First-principles data

formula; space group; system; measured; method; remark; result
trigonal Si3Ge2Sn; P3m1; +1.2% biaxial strain in the (0001) plane; -; GFN1-xTB (tight binding); -; "energy relative to the unstrained structure 2.855 meV atom⁻¹; avg. in-plane stress (+ = tension) 1.547 GPa"
cubic NiSi2 (nickel silicide); Fm-3m; -; -; PET-OMAD-S (machine-learned potential); without LO-TO splitting; highest-frequency Γ mode without LO–TO splitting 316 cm-1
rhombohedral ordered Ge2.5Si0.5C; R3m; +2% biaxial strain in the (0001) plane; -; AM05; -; volume 17.6 Å³/atom
tetragonal ordered Hf0.25Zr0.5Ti0.25O2; P-4m2; at 8 GPa; -; PBE; -; "a-axis lattice constant 3.528 Å; lattice constant c 10.29 Å; crystal density 6.957 g/cm3; mean nearest-neighbour distance 2.026 Å; shortest Zr nearest-neighbour distance 2.036 Å; d_max from Zr to its first coordination shell 2.047 Å"
orthorhombic YInGaN3 (yttrium indium gallium nitride); Imm2; -; -; PBE; -; calculated lowest direct bandgap 0.563 eV
cubic PtSTe; F-43m; -; -; PET-MAD-S 1.6 (machine-learned potential); -; volume 25.0 Å³/atom
rhombohedral Cs2TiCl3Br3; R3m; at 3 GPa; -; PBEsol; -; "a-axis lattice constant 7.022 Å; lattice constant c 17.10 Å; crystal density 4.501 g/cm3; mean nearest-neighbour distance 2.636 Å; shortest Br nearest-neighbour distance 2.494 Å; d_max from Br to its first coordination shell 2.494 Å"
trigonal YLuAl2O6 (yttrium lutetium aluminum oxide); P-3m1; -; -; PBE; -; E_f -3.30 eV/atom
trigonal Ni-Ru compound NiRu2; P-3m1; -; -; PBEsol; -; E_f 0.16 eV/atom
trigonal InB2N3; P3m1; -; -; PET-OMat-S (machine-learned potential); -; frequency of the lowest Γ-point optical mode (negative values denote imaginary frequencies) 65.80 cm-1
Ta2W2Se7Te; P1; +1.6% uniaxial strain along [001]; -; r2SCAN+D3(BJ); -; volume 22.1 Å³/atom
GaAl4P3As2; Imm2; +1% biaxial strain in the (001) plane; -; PBE; -; "direction-averaged hole mass mh (harmonic mean) 0.421 m0; energy relative to the unstrained structure 1.574 meV atom⁻¹; avg. in-plane stress (+ = tension) 1.157 GPa"
GaSc2AlN4; P2/m; -; -; r2SCAN0; -; calculated lowest direct bandgap 3.367 eV
orthorhombic CaPbTi2O6 (calcium lead titanium oxide); Pmm2; -; -; HSEsol; -; calculated band gap Eg 3.87 eV
B31 RhGe; -; +2.4% uniaxial strain along [100]; -; PBEsol; -; "electronic DOS in a window of about ±0.2 eV centered on the Fermi energy 0.458 states/eV per atom; energy relative to the unstrained structure 4.957 meV atom⁻¹; uniaxial stress (+ tensile, − compressive) 4.402 GPa"
TiTaS2Te2; -; freestanding sheet; -; r2SCAN; -; workfunction 4.75 eV
monoclinic Ti2CN; Cm; -; -; PBEsol; -; volume 9.6 Å³/atom
trigonal ordered In0.5Ga0.5P; P3m1; -; In0.5Ga0.5P (alloy, F-43m): band gap = 1.9 eV (298 K, direct, random alloy (disordered Ga/In)); MS2; -; calculated lowest direct bandgap 1.044 eV
tetragonal WSe3 (tungsten selenide); P4/mbm; -1.5% biaxial strain in the (001) plane; -; GFN1-xTB (tight binding); doubtful: it relaxed to a cell whose proportions differ from the given one's by over 8%; volume 32.5 Å³/atom
orthorhombic HgSTe4; Pmmn; -; -; SCAN; doubtful; electronic DOS in a window of about ±0.4 eV centered on the Fermi energy 0.481 states/eV per atom
MoTe2 (molybdenum telluride); -; freestanding sheet, +0.5% biaxial strain in its plane; -; LDA; without LO-TO splitting; highest-frequency Γ mode without LO–TO splitting 299 cm-1
cubic Cs3Sb; -; -; Cs3Sb (alloy, Fd-3m): band gap = 1.6 eV (300 K); r2SCAN; -; calculated lowest direct bandgap 1.507 eV
tetragonal ordered KTa0.5Nb0.5O3; P4mm; +2% biaxial strain in the (001) plane, other dimensions held; -; vdW-DF-C09; doubtful; conduction-band effective mass 0.40 m0
Ta2Nb3MoC6; P3m1; -1% biaxial strain in the (11-20) plane; -; PW91; -; electronic DOS in a window of about ±0.4 eV centered on the Fermi energy 0.369 states/eV per atom
trigonal TaNbCN; P3m1; -; -; PBEsol; -; "c13 221.0 GPa; c33 395.4 GPa; c44 23.65 GPa; Hill-averaged Poisson ratio 0.426; isotropic aggregate VP 5.432 km s⁻¹; polycrystalline transverse sound velocity 1.953 km s⁻¹"
Na2TiCl6; Fm-3m; -; -; PBE; doubtful; conduction-band effective mass 2.11 m0
TiWO5; Pmn21; -; -; MACE-MPA-0 (machine-learned potential); -; volume 13.7 Å³/atom
tetragonal ordered Ga0.25Sc0.75N; I4/mmm; -; -; LAK; doubtful: it includes the strain energy of another functional's geometry; E_f -1.56 eV/atom
tetragonal Li2PbNBi; P4mm; -; -; PBEsol; -; electronic DOS in a window of about ±0.2 eV centered on the Fermi energy 0.114 states/eV per atom
trigonal Au-In-Sn compound Au3InSn4; P-3m1; -2.25% biaxial strain in the (11-20) plane; -; r2SCAN+rVV10; -; electronic DOS in a window of about ±0.4 eV centered on the Fermi energy 0.391 states/eV per atom
CsLiNb2O6; R3; -; -; r2SCAN; doubtful: it includes the strain energy of another functional's geometry; E_f -2.78 eV/atom
rhombohedral PtSi4C4Sn; R3m; -; -; PET-MAD-S 1.6 (machine-learned potential); doubtful: it includes the strain energy of another functional's geometry; E_f -0.18 eV/atom